DFT results

formula & symmetry & case & method & remark & result & experimental value \\
\hline
NiO & - & sheet & GGA-PBE & without LO-TO splitting & highest optical phonon frequency at Γ 451 1/cm & - \\
Ga3NSb2 & I-4m2 & - & r²SCAN+rVV10 & - & average DOS within approximately ±0.2 eV of the Fermi level 0.304 states/eV per atom & - \\
L12 Pd3Au & Pm-3m & +2% biaxial strain in the (110) plane, other dimensions held & PET-OMAD-S (machine-learned potential) & - & lowest Γ-point phonon frequency excluding acoustic modes (imaginary reported as negative) 116.1 1/cm & - \\
layered hexagonal AlN & P63/mmc & started as P63/mmc & GGA-PBEsol & - & calculated electronic band gap 3.32 eV & AlN (P63mc): band gap = 6.0 eV (direct) \\
TiGe (titanium germanide) & F-43m & - & GGA-PBEsol & without LO-TO splitting & highest optical phonon frequency at Γ 254 1/cm & - \\
BiIn2GaO6 (bismuth indium gallium oxide) & R3 & - & GW (G₀W₀@PBE) & - & calculated lowest direct bandgap 3.497 eV & - \\
FeCoPtNi & Pmmm & - & SCAN & - & total magnetic moment per atom 1.50 μB/atom & FeCoPtNi (alloy, Fm-3m): saturation moment per atom = 1.452 μB (50 K, isothermal magnetization) \\
rock-salt LaS & Fm-3m & at 3 GPa & GGA-PBEsol & - & calculated electronic band gap 0.00 eV & LaS (Fm-3m) at ambient pressure: band gap = 0 eV (a metal, no gap) \\